First-principles data

Task: estimate the DFT (r2SCAN) result for Fe2La2O3S2 (I4/mmm) (under uniaxial strain of +2.4% in the [110] direction) (remark: doubtful: two programs disagree under PBEsol).
Answer: c-axis length 17.82 Å and avg. transverse strain ε_T -0.775 %
Experiment gives unstrained Fe2La2O3S2 (anti-Sr2MnO2Mn2Sb2 type, tetragonal, I4/mmm) a = 4.044, c = 17.879 Å (300 K, powder X-ray diffraction).

Task: estimate the hybrid DFT (HSE06) result for β-cristobalite SiO2 (I-42d) (+2.4% biaxial strain in the (100) plane).
Answer: c-axis length 7.512 Å, crystal density 2.028 g/cc, average nearest-neighbor distance 1.610 Å, minimum first-shell coordination distance d_min of O 1.608 Å, longest O–neighbour distance in the first coordination sphere 1.613 Å and (100) out-of-plane strain 0.911 %
In the lab, unstrained SiO2 (amorphous, fused quartz) shows a density of 2200 kg/m³ (298 K). In the lab, unstrained SiO2 (β-cristobalite, I-42d) shows a = 5.07, c = 7.17 Å.